{"formula": "trigonal Al2B2Na2O7", "sg": "P-31c", "experiment": "volume 11.78 Å³/atom (diffraction)", "xc": "r²SCAN+rVV10", "volume per atom [Å³ per atom]": 11.6}
{"formula": "tetragonal Cl5Rb3Tl2", "sg": "P4/mmm", "xc": "r²SCAN+rVV10", "volume per atom [Å³ per atom]": 28.5}
{"formula": "CsSb(CO3)F2", "sg": "P21", "xc": "DFT-r2SCAN", "volume per atom [Å³ per atom]": 18.9}
{"formula": "monoclinic GePb2S4", "sg": "C2/c", "experiment": "GePb2S4 (P21/c): volume 25.22 Å³/atom (diffraction)", "xc": "DFT-r2SCAN", "volume per atom [Å³ per atom]": 29.3}
{"formula": "hexagonal Ir2Y", "sg": "P63/mmc", "experiment": "Ir2Y (Fd-3m): volume 17.58 Å³/atom (diffraction)", "xc": "DFT-r2SCAN", "volume per atom [Å³ per atom]": 17.8}
{"formula": "tetragonal OsTiW", "sg": "I4mm", "xc": "DFT-r2SCAN", "volume per atom [Å³ per atom]": 15.1}
{"formula": "wurtzite AlN", "sg": "P63mc", "experiment": "volume 10.43 Å³/atom (diffraction)", "xc": "DFT-HSE06", "volume per atom [Å³ per atom]": 10.4}
{"formula": "tetragonal F5IPb3", "sg": "P4/nmm", "xc": "r²SCAN+rVV10", "volume per atom [Å³ per atom]": 20.1}